First-principles data

Hf2Pd (I4/mmm) by DFT (PBE) → ρλ perpendicular to the c-axis 12.38 10⁻¹⁶ Ω m², ρλ product along [001] 12.28 10⁻¹⁶ Ω m²
ordered Hf0.5Ti0.5Si (Pmc21), -3% uniaxial strain along [010], other dimensions held by revTPSS → near-Fermi-level density of states (DOS, window half-width ≈ 0.2 eV) 0.243 states/eV per atom
2H-WTe2 (P63/mmc), +1.5% uniaxial strain along [1-100] by HSE06@PBE → calculated electronic band gap 1.14 eV [experiment: WTe2 (1T' monolayer, Pmn21): band gap 0.06 eV (monolayer, film, doped, ARPES)]
Si5C3 (Pm), +2% uniaxial strain along [100] by DFT (r2SCAN) → near-Fermi-level density of states (DOS, window half-width ≈ 0.2 eV) 0.128 states/eV per atom, energy relative to the unstrained structure 4.976 meV per atom, stress along the uniaxial loading direction (positive for tension) 6.195 GPa
ordered MnSe0.25Te0.75 (Pmm2), +5.4% shear strain between [100] and [001] by DFT-LDA → net magnetization 0.00 Bohr magnetons per atom
tin monosulfide (Fm-3m), on the lattice of PbS by MACE-MPA-0 (machine-learned potential) → bulk modulus K 39 GPa [experiment: SnS (Pnma): bulk modulus 36.6 GPa (synchrotron powder XRD under pressure)]
HfMoSe5 (Pm), at 2.5 GPa by hybrid DFT (HSE06) → calculated electronic band gap 0.00 eV
LiPd2Sn (Fm-3m) by DFT (r2SCAN) → volume 15.7 Å³/atom [experiment: volume 15.36 Å³/atom (diffraction)]
Cu3TaSe2Te2 (Cmm2) by MS2 → calculated direct band gap 1.666 eV
PtNi3Al4 (P4/mmm), +3.6% shear strain between [001] and [110] by DFT (PBEsol) → near-Fermi-level density of states (DOS, window half-width ≈ 0.2 eV) 0.407 states/eV per atom, energy relative to the unstrained structure 5.314 meV per atom, shear stress component 3.981 GPa
titanium disulfide (P42/nmc), at 8 GPa by DFT (PBEsol) → lowest optical phonon frequency at Γ (imaginary shown as negative) -117.5 cm⁻¹
HfZrSn2Se8, atomically thin sheet, +2.4% uniaxial strain along a shortest lattice vector by DFT (PBEsol) → work function 5.89 eV